Simulation summary

InKCs2Cl4 (Cm, #8) by r²SCAN -> E_form -1.89 eV per atom
AlCuPd2 (P4/mmm, #123) by HSE06 -> V/N 13.7 Å^3/atom
CdPb4Se5 (I4/mmm) by r²SCAN -> V/N 28.4 Å^3/atom
In2PAs (P-3m1, #164) by PET-OMat-S (machine-learned potential) -> E_form 0.04 eV per atom
AuCeBaTe3 (Cmcm, #63) by r²SCAN (remark: doubtful: the gap is so narrow that the bands may be crossed or inverted) -> calculated band gap 0.14 eV
Mn2Co3Pt2Ni (I-4m2) by r²SCAN (remark: doubtful) -> V/N 12.9 Å^3/atom
Sn4Ti (Cmmm, #65) by rVV10 -> Debye characteristic temperature from elastic data 243.7 K
Ni5Fe (P-62m, #189) by PET-OMat-S (machine-learned potential) -> lowest q = 0 optical phonon frequency ν_opt (minus sign if imaginary) 146.5 cm^-1
PbHgS2 (P4/mmm), on the lattice of PbCdS2 by PBEsol -> N(E) within ~0.2 eV of EF 0.226 states/eV per atom, avg. Fermi velocity vF 7.259 10⁵ m/s
TiHgK2Se4 (I-42m, #121) by PBEsol -> Debye characteristic temperature from elastic data 182.8 K
Ni2Ca2O5 (P4/mmm, #123), +3.6% biaxial (110) strain at constant perpendicular cell length by PBEsol+DMFT -> largest screened d-shell local moment in the paramagnetic phase 0.589 μ_B, largest instantaneous d-shell magnetic moment 1.384 μ_B
Hf4N3 (C2/m), -3% biaxial strain in the (001) plane by r²SCAN -> longest N bond length in the first coordination shell 2.301 angstrom, out-of-plane strain normal to (001) 2.511 %
dinickel orthosilicate spinel, P = 20 GPa by HSE06 -> a-axis lattice constant 7.848 angstrom, calculated density 5.756 g/cc, average distance from each atom to its closest neighbor 1.734 angstrom, min. O–1NN distance 1.626 angstrom, longest O bond length in the first coordination shell 1.626 angstrom, relative change in volume ΔV/V0 -7.268 % [experiment: Ni2SiO4 (spinel, Fd-3m) at ambient pressure: a = 8.045 Å, density 5.351 g/cm³ (single crystal, 298 K)]
Ti4SnSiC2 (P-6m2), -0.5% uniaxial strain along [11-20] by PBEsol -> N(E) within ~0.2 eV of EF 0.399 states/eV per atom, ΔE vs. the undeformed cell 0.274 meV per atom, uniaxial stress σ (positive in tension) -1.256 GPa
Al4NAs2Sb (R3m, #160) by PBEsol -> V/N 20.9 Å^3/atom
H4Hg2N2BrCl (Pmm2, #25), (001) in-plane biaxial strain of -1.2% by LAK -> hole eff. mass (directional harmonic avg.) 0.860 mₑ
Mo5WTiTa (I4mm, #107) by PBEsol -> E_form -0.14 eV per atom
FeCuC5N6O (I4mm), +1.6% biaxial strain in the (110) plane, other dimensions held by WC -> maximum atom-resolved spin moment 0.621 μ_B
TlAgNa2F6 (R3, #146), -3% biaxial (11-20) strain at constant perpendicular cell length by LDA -> conduction-band effective mass 0.56 mₑ
Ag3AsS4 (I-42m) by GW (G₀W₀@PBEsol) -> calculated band gap 1.16 eV
Ca3WO6 (P21/c), +0.5% biaxial strain in the (100) plane by PBEsol -> V/N 12.8 Å^3/atom [experiment: unstrained Ca3WO6 (P21/c): volume 12.91 Å³/atom (diffraction)]
HfAu4Ag (C2/m) by GAM -> V/N 19.1 Å^3/atom
SrB2PbO6 (R-3) by LAK -> conduction-band effective mass 0.82 mₑ
Mg6Ba2Si2Ge (Ima2, #46) by PBEsol -> N(E) within ~0.4 eV of EF 0.401 states/eV per atom, energy relative to the Amm2 ordering 0.030 meV per atom
Fe5W (P-62m, #189) by r²SCAN (remark: doubtful) -> V/N 10.9 Å^3/atom
Ir3MoSi5 (P3m1, #156) by PBEsol -> N(E) within ~0.2 eV of EF 0.185 states/eV per atom, G_VRH 57.24 GPa, Hill-averaged Young's modulus 157.4 GPa, C11 294.0 GPa, C12 171.6 GPa, C13 155.5 GPa
RuNi (Pm-3m, #221), at the lattice parameters of NiFe by PBEsol -> N(E) within ~0.2 eV of EF 1.007 states/eV per atom, avg. Fermi velocity vF 4.655 10⁵ m/s, maximum atom-resolved spin moment 0.000 μ_B
Zn5HgSTe3Se2 (Pm, #6) by HSE06 -> calculated smallest valence-to-conduction band gap at the same k-point 1.237 eV
GaSn8N4 (I4/m, #87) by MACE-MPA-0 (machine-learned potential) -> V/N 21.4 Å^3/atom
C4H9NO4Se (Pc), at 1 GPa by rVV10 (remark: doubtful) -> conduction-band effective mass 1.97 mₑ
Cu2CoSb8 (P-1, #2) by r²SCAN -> V/N 24.6 Å^3/atom
Al2AgCo (Fm-3m, #225), P = 10 GPa by PET-OMat-S (machine-learned potential) -> V/N 13.1 Å^3/atom